Cs3LaF6 (space group P21/c)
functional: r2SCAN
volume: 25.5 Å³ per atom

tetragonal NaBF4 (space group #88)
functional: r2SCAN
volume: 10.7 Å³ per atom
observed: NaBF4 (Cmcm): volume = 12.11 Å³/atom (diffraction)

Na3Ca3GaP4 (space group P63mc)
functional: r2SCAN
volume: 23.1 Å³ per atom
observed: volume = 23.31 Å³/atom (200 K, diffraction)

monoclinic La2O3Te (space group #9)
functional: r2SCAN+rVV10
volume: 19.4 Å³ per atom

hexagonal SrAgP (space group #187)
functional: HSEsol
volume: 22.9 Å³ per atom
observed: SrAgP (P63/mmc): volume = 23.09 Å³/atom (diffraction)

orthorhombic LaGdCuO4 (space group #63)
functional: r2SCAN
volume: 13.6 Å³ per atom

tetragonal Cs2SrCl4 (space group #139)
functional: r2SCAN+rVV10
volume: 38.4 Å³ per atom

VOF (space group P41212)
functional: r2SCAN+U
volume: 11.0 Å³ per atom

monoclinic Np2Mo3Si4 (space group #14)
functional: r2SCAN
volume: 17.0 Å³ per atom

rhombohedral CsRbI2 (space group #166)
functional: HSE06
volume: 55.9 Å³ per atom

triclinic BeHF (space group #2)
functional: r2SCAN+rVV10
volume: 10.1 Å³ per atom

gamma-CuBr (space group #216)
functional: rev-vdW-DF2
volume: 22.9 Å³ per atom
observed: volume = 23.03 Å³/atom (diffraction)

TlPbLaSe6 (space group I422)
functional: r2SCAN
volume: 28.5 Å³ per atom

orthorhombic Tl5Tm2Bi3Te10 (space group #63)
functional: r2SCAN+rVV10
volume: 34.8 Å³ per atom

tetragonal Mn2CoGa (space group #123)
functional: PBE
volume: 12.9 Å³ per atom

cubic KSi2O3F3 (space group #216)
functional: r2SCAN
volume: 11.1 Å³ per atom

cubic PdAs (space group #225)
functional: r2SCAN
volume: 17.5 Å³ per atom

monoclinic NaYO2 (space group #15)
functional: PBE
volume: 13.9 Å³ per atom
observed: volume = 13.62 Å³/atom (diffraction)

orthorhombic SrMn3O4 (space group #31)
functional: r2SCAN+U
volume: 14.9 Å³ per atom

GaAl3Te6 (space group P1)
functional: r2SCAN+rVV10
volume: 31.8 Å³ per atom

triclinic Pb2PdCl6 (space group #2)
functional: r2SCAN+rVV10
volume: 24.8 Å³ per atom

Cs2K3AgAs2 (space group R3m)
functional: r2SCAN+rVV10
volume: 34.3 Å³ per atom

MnF3 (space group Pm-3m)
functional: r2SCAN
volume: 14.0 Å³ per atom
observed: MnF3 (C2/c): volume = 12.55 Å³/atom (diffraction)

triclinic K5Na7O6 (space group #1)
functional: r2SCAN
volume: 17.4 Å³ per atom